Crystal & Space group & System & Theory & Remark & Result & observed \\
\hline
Pb$_3$S$_2$I$_2$ & - & slab cut parallel to the (110) plane, approximately 12 Å thick, indexed in the ordered unit cell, with Sn on the outermost Pb sites & HSE & - & calculated band gap 2.49 eV & - \\
Ba$_2$AgCu(11-20) surface & R3m & 9.2-Å-thick slab & SG4 & - & density of states N(E) averaged over approximately E$_F$ ± 0.2 eV 0.732 states/eV per atom & - \\
BaWO$_4$ & C2/c & palladium at the tungsten position, site fraction 1/4 & r2SCAN+SOC & - & substitution energy 12.08 eV & - \\
Pd3PtZnCd & I4/mmm & - & r²SCAN & - & calculated band gap 0.00 eV & - \\
TiNb$_2$Mo & Fm-3m & - & r²SCAN & - & density of states N(E) averaged over approximately E$_F$ ± 0.4 eV 1.362 states/eV per atom & - \\
SrCaPtAl(11-20) surface & R3m & 8.6-Å-thick slab & r²SCAN & - & average nearest-neighbor distance 2.724 Å; distance between the top and bottom atomic planes of the slab 6.874 Å; minimum atomic pair distance r$_{min}$ 2.402 Å & - \\
CaPb2O5 & P-1 & - & r²SCAN & - & m$_e$* 0.32 m_e & - \\
CuAg$_3$Zn$_2$Sn$_2$S$_8$ & P1 & - & r²SCAN & - & enthalpy of formation -0.48 eV per atom & - \\
Nb$_5$Mo$_4$ & P-3m1 & - & r²SCAN & - & calculated band gap 0.00 eV & - \\
In$_5$AlAs$_2$Sb$_4$ & Pmm2 & neutral vacancy on the indium sublattice (site 5 of 5), pure-element reservoirs, 24-atom supercell & r²SCAN & doubtful: it includes the strain energy of another functional's geometry & formation energy -0.10 eV & - \\
Ta2VFe & P4/mmm & (110) surface, 8.7 Å film & GGA-PBEsol & - & average nearest-neighbor distance 2.554 Å; distance between the top and bottom atomic planes of the slab 6.466 Å; minimum atomic pair distance r$_{min}$ 2.447 Å & - \\
W$_3$VS$_4$Se$_4$ & P3m1 & neutral vacancy on the selenium sublattice (site 3 of 4), pure-element reservoirs, 36-atom supercell & LDA & doubtful: it includes the strain energy of another functional's geometry & formation energy 3.01 eV & - \\
HfVS$_2$Se$_2$ & C2/m & free-standing 2D crystal, 2-layer stack & MVS & - & density of states N(E) averaged over approximately E$_F$ ± 0.2 eV 0.447 states/eV per atom; degree of spin polarisation around E$_F$ 91.35 %; largest local spin magnetic moment μ$_{spin}$ 1.293 μB & - \\
InGa$_3$N$_4$ & Pmm2 & neutral gallium-on-indium antisite defect, 32-atom supercell & GW (G₀W₀@r2SCAN) & - & calculated largest spacing between adjacent energy levels near the Fermi level 2.029 eV; calculated gap between the highest occupied and lowest unoccupied levels 2.029 eV & InGa3N4 (alloy, P63mc): band gap 2.55 eV (film, 105 nm, 295 K, optical transmission) \\
LaCu$_2$F$_6$(110) surface & C2/m & 3.7-Å-thick slab & r2SCAN+D4 & - & E$_{vac}$ − E$_{CBM}$ 4.68 eV & - \\
IrPt & P4/nmm & (100) surface, 9.6 Å film & r²SCAN & - & surface energy γ 2.62 J m⁻² & - \\
YSc$_4$ & I4/mmm & - & PET-OMAD-S (machine-learned potential) & - & elastic stiffness coefficient c$_{44}$ 31.11 GPa; Poisson's ratio ν$_H$ in the Hill approximation 0.273; polycrystalline P-wave velocity 4.741 km/s; S-wave velocity of the polycrystalline material 2.647 km/s; Debye temperature from elastic constants 300.4 K & - \\
HfPt$_4$S$_4$Se$_6$ & C2/m & free-standing 2D crystal, 1L & r2SCAN+D3(BJ) & - & E$_{vac}$ − E$_{CBM}$ 4.59 eV & - \\
SrLa$_2$SnO$_6$ & P2$_1$/c & - & GGA-PBEsol & without LO-TO splitting & top zone-centre optical mode 583 cm-1 & - \\
L10 FePt & P4/mmm & - & GGA-PBEsol & - & density of states N(E) averaged over approximately E$_F$ ± 0.4 eV 0.782 states/eV per atom; degree of spin polarisation around E$_F$ -28.99 %; largest local spin magnetic moment μ$_{spin}$ 2.925 μB & ordered moment 2.8 μB (for Fe, by neutron diffraction, on a bulk sample) \\
Pd$_3$In$_2$As(010) surface & Cmc2$_1$ & 10.2-Å-thick slab & GGA-PBEsol & - & average nearest-neighbor distance 2.545 Å; distance between the top and bottom atomic planes of the slab 9.684 Å; minimum atomic pair distance r$_{min}$ 2.447 Å & - \\
Mg3S2Se & Cc & (010) surface, 6.1 Å film & HISS & - & ionization potential (IP) 6.92 eV & - \\
BaMg2Si2 & I4/mmm & K substituting for Ba, 1 in 5 & GGA-PBEsol & - & substitution energy 1.42 eV & - \\
BaPd2SnSb & P21/m & (010) surface, 7.0 Å film & GGA-PBEsol & - & density of states N(E) averaged over approximately E$_F$ ± 0.2 eV 0.643 states/eV per atom & - \\